Calculated properties

When Cs2V2Sb2O7 in P-3m1 is calculated with PBE+U, the largest single-site spin moment (m_max) is 1.830 Bohr magnetons. We ran DFT-PBE on zirconium iron arsenide (Zr₅Fe₄As₄) in R3m and found that its largest single-site spin moment (m_max) is 0.010 Bohr magnetons. When elemental gallium-II in I4̄3d is calculated with DFT-r2SCAN, the V/N is 17.8 Å³/atom. As measured, Ga (Cmcm) has a volume of 18.68 Å³/atom (257 K, diffraction). We ran DFT-PBEsol on InSb (indium monoantimonide) in Immm ((100) plane strained biaxially by -0.5%) and found that its a-axis lattice constant is 3.178 Å, its lattice parameter b is 5.537 Å, its lattice parameter c is 5.960 Å, its D_calc is 7.492 g cm⁻³, its average nearest-neighbour interatomic distance is 2.980 Å and its shortest Sb–X distance (X in the first shell) is 2.980 Å. When InSb (Immm) is measured, a = 3.18 Å (synchrotron X-ray diffraction, on the paper's own axes). When unstrained InSb (F-43m) is measured, the density is 5.77 g/cm³ (300 K). We ran DFT-PBEsol on Pb3ZrSn2O9 in P4/mmm (on the lattice of Pb3ZrTi2O9) and found that its computed energy gap is 2.59 eV. When rutile-type nickel difluoride (uniaxially strained by +0.8% along [110]) is calculated with PET-OMat-S (machine-learned potential), the V/N is 11.6 Å³/atom. In experiments on unstrained NiF2 (P42/mnm), the volume is 11.12 Å³/atom (diffraction). When Zr3Al3C5 in P63/mmc is calculated with DFT-r2SCAN, the V/N is 12.2 Å³/atom. When lead cerium tungsten sulfide (Pb₂CeWS₆) in P4/mmm is calculated with DFT-PBEsol (remark: doubtful), the magnetic moment is 0.07 μ_B/atom.